How well do first-principles methods describe Ba2NdMoO6 (P-1)?

Volume
- calculated, r2SCAN+U: 15.67 Å³/atom
- expt.: 15.36 Å³/atom (diffraction)